Computed values

Q: What does mBJ give for VAlTe₂O₈ (#14) (based on the r²SCAN-rVV10 crystal structure)?
A: The calculated least direct gap is 3.15 eV.
In experiments on it, the band gap is 2.9 eV (UV-vis diffuse reflectance).

Task: estimate the LDA result for wulfenite (MoPbO₄).
Answer: volume 14 Å³/atom
Measurements on it find a volume of 14.90 Å³/atom (diffraction).

Q: What does PBEsol give for Ba₄B₁₁O₂₀F (#36)?
A: The formation energy is -2.8 eV/atom.

Task: estimate the r2SCAN-L result for monoclinic NaSbS₂.
Answer: formation energy -0.8 eV/atom

Task: estimate the OFR2 result for L12 Rh₃Ta (#221).
Answer: lattice constant a 3.850 Å
Experiment gives Rh3Ta (Pm-3m) a = 3.86 Å.

Task: estimate the LAK result for Cu12Sb4S13 (I-43m).
Answer: net magnetic moment 0.1 μB/atom

Q: What does LAK give for MnTbO₃ (#62) (remark: without LO-TO splitting)?
A: The highest zone-center phonon frequency is 610 cm-1.
In experiments on MnTbO3 (Pnma), the highest zone-centre phonon is 644.4 cm⁻¹ (orthorhombic perovskite, single crystal, 300 K, far-infrared reflectivity).

Task: estimate the r2SCAN+rVV10 result for C14 Cr₂Ti.
Answer: formation energy 0.1 eV/atom

Task: estimate the PBEsol result for perovskite KMgF3 (Pm-3m).
Answer: calculated least direct gap 7.44 eV

Q: What does OFR2 give for zinc-blende GaP (F-43m)?
A: The longitudinal speed of sound is 6.25 km/s, the transverse speed of sound is 3.62 km/s and the Debye temperature is 436 K.
When GaP (F-43m) is measured, the longitudinal speed of sound is 6.33 km/s, the transverse speed of sound is 3.75 km/s and the Debye temperature is 445 K (cubic, 300 K).

Q: What does LDA give for body-centered cubic Mo?
A: The lattice constant a is 3.111 Å.
Experiment gives it a = 3.147 Å (bcc, high-purity compact metal).

Task: estimate the PBEsol result for β-Ga2O3 (C2/m).
Answer: bulk modulus 169 GPa
In the lab, it shows a bulk modulus of 202 GPa (β).

Task: estimate the mBJ result for monoclinic GaTe (based on the r²SCAN-rVV10 crystal structure).
Answer: calculated band gap 1.6 eV
When it is measured, the band gap is 1.66 eV (layered, 300 K).

Task: estimate the G0W0@r2SCAN, plus r2SCAN's shift by spin-orbit coupling result for NbCuCs₂Se₄ (#70) (based on the r²SCAN-rVV10 crystal structure).
Answer: calculated least direct gap 3.10 eV

Q: What does revPBE give for K2NiF4-type TiSr₂O₄?
A: The formation energy is -2.9 eV/atom.
In experiments on it, the formation enthalpy is -2288 kJ/mol (298 K, Kubaschewski's thermochemical tables).

Q: What does vdW-DF2 give for delafossite FeCuO₂ (#166) (remark: the same as without the splitting, since it is a metal in vdW-DF2)?
A: The highest phonon at Γ with LO-TO splitting is 587 cm⁻¹.

Task: estimate the r2SCAN, at 300 K with vibrations result for pyrite FeS2 (Pa-3).
Answer: volume 13 Å³/atom
Experimentally, FeS2 (Pa-3) has a volume of 13.24 Å³/atom (diffraction).

Task: estimate the HSE06+D3 result for W₂Na₂O₇ (#64) (remark: D3 may have made this false).
Answer: static dielectric constant 8
Experiment gives it a static permittivity of 8.1 (ceramic, microwave frequency).

Task: estimate the rVV10 result for blythite (Mn₅Si₃O₁₂).
Answer: net magnetic moment 0.1 μB/atom

Task: estimate the r2SCAN+D3 result for TiOCl (Pmmn).
Answer: lattice constant a 3.356 Å, lattice constant b 3.761 Å and lattice constant c 8.000 Å
Measurements on TiOCl (Pmmn) find a = 3.361, b = 3.786, c = 8.045 Å (diffraction, on the paper's own axes).

Task: estimate the vdW-DF2 result for vacancy-ordered double perovskite Cs₂TeBr₆ (#225).
Answer: volume 40 Å³/atom
As measured, it has a volume of 35.71 Å³/atom (diffraction).

Task: estimate the G0W0@HSE06 result for KYTe₂O₆ (#62) (structure from r2SCAN relaxation).
Answer: calculated least direct gap 5.63 eV

Task: estimate the BEEF-vdW result for spinel Sn₃N₄.
Answer: bulk modulus 152 GPa
Experimentally, Sn3N4 (Fd-3m) has a bulk modulus of 158 GPa (powder, high-pressure X-ray diffraction in argon).

Q: What does PBE+D3 give for hexagonal P₄O₁₀ (#161)?
A: The formation energy is -1.9 eV/atom.
Experimentally, it has a formation enthalpy of -2984 kJ/mol, or -2.2091 eV/atom (hexagonal, single crystal, 298.15 K, relative to white phosphorus).